| compound | symmetry | case | method | remark | result | lab value |
|---|---|---|---|---|---|---|
| BiFeO3 | R3c | -0.5% biaxial strain in the (0001) plane | DFT (PBEsol) | not the ground state | a-axis length 5.432 angstrom; c lattice constant 13.45 angstrom; crystal density 9.070 g/cc; average nearest-neighbour interatomic distance 2.026 angstrom; d_min(Bi–first shell) 2.371 angstrom; longest Bi–X distance (X = first-shell neighbor) 2.430 angstrom | unstrained BiFeO3 (R3c): density 8.31 g/cm³ (polycrystal, pycnometer); unstrained BiFeO3 (R3c): a = 5.579, c = 13.869 Å (298 K, diffraction) |
| MoNbN₂ | P3m1 | - | DFT (PBE) | - | a-axis length 2.901 angstrom; c lattice constant 11.52 angstrom; crystal density 8.576 g/cc; average nearest-neighbour interatomic distance 2.187 angstrom | - |
| WSSe | Cm | biaxial ε_∥ = -0.8%, (100) plane | PBE+D3(BJ) | - | longest S–X distance (X = first-shell neighbor) 2.414 angstrom; lattice strain perpendicular to the (100) planes 0.296 % | - |
| HfZrBa₂O₆ | P4/mmm | - | MACE-MPA-0 (machine-learned potential) | - | volume per atom 15.1 Å^3/atom | - |
| ZnCdO₂ | P3m1 | - | DFT (PBE) | - | formation energy from the elements -1.24 eV per atom | - |
| RuHfSr₂O₆ | I4/m | ε = +2.4% along [110], all other strain components zero | revPBE | - | density of electronic states g(E) within roughly 0.2 eV on either side of the Fermi level 0.286 states/eV per atom; spin polarisation near the Fermi level -98.82 %; maximum atom-resolved spin moment 1.351 μB | - |
| ZrSSe | P3m1 | -1.2% uniaxial strain along [11-20] | optB88-vdW | - | calculated energy band gap 0.44 eV | ZrSSe (P-3m1): band gap 1.46 eV (single crystal, n-type, approximate) |
| AlGaO₃ | Cm | - | DFT (PBEsol) | - | d_min(Ga–first shell) 1.822 angstrom; longest Ga–X distance (X = first-shell neighbor) 2.046 angstrom | - |
| AlInYN₃ | P3̄m1 | ordered P3̄m1 structure with 0% unlike-atom pairs | DFT (r2SCAN) | - | total-energy difference E − E(ordered P3m1) -4.030 meV/atom | - |
| InAuAs₂ | P4/mmm | - | SevenNet-l3i5 (machine-learned potential) | without LO-TO splitting | highest-frequency Γ mode without LO–TO splitting 160 1/cm | - |
| Al₂In₄N₃As₃ | Pmm2 | - | DFT (PBEsol) | - | longest As–X distance (X = first-shell neighbor) 2.603 angstrom | - |
| WTiSi₄ | F222 | biaxial ε_∥ = -0.8%, (001) plane | PET-OMAD-S (machine-learned potential) | - | strain energy E_s 1.693 meV/atom; average in-plane stress (tensile positive) -2.643 GPa | - |
| Al₃In₂Y₃N₈ | Cm | (001) biaxial strain, ε_∥ = -2.4%, ε_⊥ = 0 | DFT (PBEsol) | - | conduction-band effective mass 0.41 m_0 | - |
| HfCe | R3̄m | - | PET-OMat-S (machine-learned potential) | - | VRH shear modulus G 19.91 GPa; VRH Young's modulus 53.86 GPa; C11 116.7 GPa; C12 30.98 GPa; C13 38.04 GPa; C33 100.8 GPa | - |
| WV3Se6Te2 | P3m1 | on the lattice of WMo3Se6Te2 | DFT (PBEsol) | - | magnetic moment per atom 0.18 Bohr magnetons per atom | - |
| hafnium germanate | Pmmn | - | MACE-MPA-0 (machine-learned potential) | doubtful: it relaxed to a cell whose proportions differ from the given one's by over 8% | formation energy from the elements -2.54 eV per atom | - |